Ni9SiTe2 in No. 139, (116)-oriented surface, treated as non-magnetic; r2SCAN; surface energy γ 1.2 J/m^2
HfSr6O8 in No. 225; r2SCAN; formation energy per atom -3.2 eV/atom
Ga15AlHfSn7O40 in P1; r²SCANh; formation energy per atom -2.1 eV/atom
Ti2InOTe2 in No. 123; r2SCAN; bulk elastic modulus 49 GPa
ordered Mg0.25Hg0.75Se in No. 215; r²SCAN+rVV10; modulus of rigidity 13 GPa; Young's modulus E 37 GPa
Na15W4O20 in P-1; r²SCAN+U; formation energy per atom -2.1 eV/atom
InGeAsO6 in No. 149; r²SCAN+rVV10; ρ 6.35 g/cm^3; formation energy with respect to competing phases -13 meV per atom; cohesion energy 4.75 eV/atom
Zr2Pt7Au in C2/m, (001) surface; RPBE; hydrogen adsorption energy calculated with the RPBE functional -0.37 eV; *OH adsorption energy ΔE from RPBE 0.83 eV; RPBE adsorption energy of H relative to that of OH -1.20 eV
Y3AgO6 in P-1; HSE06; computed Eg 2.5 eV
KTlZn2B2O6 in No. 2; HSE06; computed Eg 4.3 eV
Mo16V16O87Se in No. 8; r²SCAN+rVV10; cell volume per atom 14 Å3/atom
Ni5Ti4Sb5 in No. 82, (210)-oriented surface, slab: large; r2SCAN; energy of nitrogen adsorption with the regularized-restored SCAN (r²SCAN) functional -1.83 eV
indium(II) sulfide in No. 194; r²SCAN+rVV10; cell volume per atom 26 Å3/atom; vs observed: InS (Pnnm): volume 23.29 Å³/atom (diffraction)
TiPdCl6 in No. 24; r2SCAN; formation energy per atom -1.4 eV/atom
TaTi2ScZn2O10 in No. 14; r2SCAN; formation energy per atom -2.9 eV/atom
AuBa2N in No. 166; HSE06; computed smallest direct band-gap energy Eg,dir 1.14 eV; computed Eg^SOC 1.00 eV
GaVFe2 in No. 225, (311)-oriented surface; r²SCAN+rVV10; surface energy γ 2.9 J/m^2
Mo13N24 in No. 12; r²SCAN+rVV10; ρ 7.30 g/cm^3; formation energy with respect to competing phases 7 meV per atom; cohesion energy 5.72 eV/atom; D(EF) 0.02 per eV per atom
NiCaO3 in No. 62; r²SCAN+U; formation energy with respect to competing phases 18 meV per atom
CsFeTe2 in I4/mcm; r²SCAN+rVV10; ρ 5.21 g/cm^3; formation energy with respect to competing phases 94 meV per atom; cohesion energy 3.26 eV/atom
Au2TbCa3As4 in No. 166; r2SCAN; cell volume per atom 24 Å3/atom
Cu3Ag3Cs2Ge8Si6S24 in No. 3; r²SCAN+rVV10; net magnetic moment μ 0.0 μB per atom
Na2Si3O7 in C2/c; r2SCAN; modulus of rigidity 74 GPa; Young's modulus E 182 GPa
Rh2Au2O7 in No. 227; r2SCAN; cell volume per atom 11 Å3/atom
barium carbodiimide in No. 166; RPA on RPBE's orbitals, for r²SCAN+rVV10's lowest face; surface energy in the random phase approximation 0.39 J/m^2
ZrTeO4 in No. 14; r2SCAN; bulk elastic modulus 50 GPa
HfAl2O5 in No. 63; r²SCAN0; formation energy per atom -3.5 eV/atom
Heusler MnCo2Ge, (110)-oriented surface; PET-MAD, on structures that it relaxed and DFT didn't (remark: on (110), with the saddle 0.60 eV below the gas); N2 dissociation barrier starting from the gas-phase molecule, with energies and relaxed structures from a machine-learned interatomic potential 0.00 eV
lithium metaantimonate in No. 148; r2SCAN; computed smallest direct band-gap energy Eg,dir 2.89 eV
Ba2PbCeO6 in P21/c; HSE06; computed Eg 3.7 eV
WPoO6 in No. 148; r²SCAN+U; bulk elastic modulus 70 GPa
CuTa2Se4 in Pmn21; r2SCAN; net magnetic moment μ 0.0 μB per atom